1. Ba$_3$Y$_4$O$_9$ [R3], Ta incorporated on the Y sublattice (TaY) (site 4 of 4), 25% Ta doping: HSE06 computed widest band gap in the vicinity of the Fermi level 4.127 eV, computed energy separation between the highest filled and lowest empty states 0.208 eV; vs experiment: undoped Ba3Y4O9 (R3): band gap = 5.59 eV (powder, diffuse reflectance)
2. fergusonite YNbO$_4$: vdW-DF2 computed widest band gap in the vicinity of the Fermi level 3.720 eV, computed energy separation between the highest filled and lowest empty states 3.720 eV; vs experiment: band gap = 4.55 eV (monoclinic fergusonite, powder, UV-vis diffuse reflectance)
3. ScBiTe$_3$, 2D slab: r2SCAN computed widest band gap in the vicinity of the Fermi level 1.576 eV, computed energy separation between the highest filled and lowest empty states 1.576 eV
4. delafossite AgAlO$_2$ [R$\bar{3}$m]: LDA computed widest band gap in the vicinity of the Fermi level 1.663 eV, computed energy separation between the highest filled and lowest empty states 1.663 eV; vs experiment: band gap = 3.2 eV (3-layer polytype, powder, diffuse reflectance)
5. ordered Cd$_{0.6}$Zn$_{0.4}$S$_{0.8}$Te$_{0.2}$ [Imm2], neutral vacancy on the Cd sublattice (VCd) (site 1 of 3), 30 atoms/cell: M06-HF computed widest band gap in the vicinity of the Fermi level 6.600 eV, computed energy separation between the highest filled and lowest empty states 6.600 eV
6. La$_3$CdAlS$_7$ [P6$_3$], neutral vacancy on the S sublattice (VS) (site 2 of 3), 24 atoms/cell: PBEsol computed widest band gap in the vicinity of the Fermi level 1.409 eV, computed energy separation between the highest filled and lowest empty states 1.409 eV
7. KCdN$_3$O$_6$ [R3], neutral O interstitial (O$_{\mathrm{i}}$), 33 atoms/cell: r2SCAN computed widest band gap in the vicinity of the Fermi level 2.432 eV, computed energy separation between the highest filled and lowest empty states 2.432 eV
8. CdIn$_2$SeTe$_3$ [P1], neutral vacancy on the In sublattice (VIn) (site 1 of 2), 35 atoms/cell: HSE06 (remark: doubtful) computed widest band gap in the vicinity of the Fermi level 0.757 eV
9. Cd4S3Te [P-4m2], Sb substituting for S (site 2 of 2), 1 in 12: optB86b-vdW (remark: doubtful) computed widest band gap in the vicinity of the Fermi level 0.315 eV
10. NaCl [Immm], Te incorporated on the Cl sublattice (TeCl), biaxial ε$_∥$ = +0.75% on (110), doping level 1/16: LDA computed widest band gap in the vicinity of the Fermi level 3.000 eV, computed energy separation between the highest filled and lowest empty states 0.000 eV; vs experiment: undoped NaCl (rocksalt, Fm-3m): band gap = 8.4 eV (80 K, direct, Γ15(3/2)-Γ1 interband threshold, optical absorption)
11. La$_3$CuO$_6$ [Cmc2$_1$], neutral vacancy on the O sublattice (VO) (site 2 of 4), 40 atoms/cell: HSE06 (remark: doubtful) computed widest band gap in the vicinity of the Fermi level 2.025 eV
12. RbKAuSb [P2$_1$/m], neutral vacancy on the K sublattice (VK), 32 atoms/cell: r2SCAN computed widest band gap in the vicinity of the Fermi level 1.147 eV, computed energy separation between the highest filled and lowest empty states 0.000 eV
13. Cd5ZnSe6 [P3m1]: mBJ computed widest band gap in the vicinity of the Fermi level 1.994 eV, computed energy separation between the highest filled and lowest empty states 1.994 eV
14. RbKMgH$_4$ [I4mm]: PBEsol+D3(BJ) computed widest band gap in the vicinity of the Fermi level 3.217 eV, computed energy separation between the highest filled and lowest empty states 3.217 eV
15. FeCl3 [P1], S substituting for Cl (site 3 of 6), 1 in 24: r2SCAN computed widest band gap in the vicinity of the Fermi level 0.838 eV, computed energy separation between the highest filled and lowest empty states 0.838 eV
16. Ca$_3$Ga$_2$O$_6$ [I4/mmm], N incorporated on the O sublattice (NO) (2-fold site), 16.7% N doping: TM computed widest band gap in the vicinity of the Fermi level 1.113 eV, computed energy separation between the highest filled and lowest empty states 0.000 eV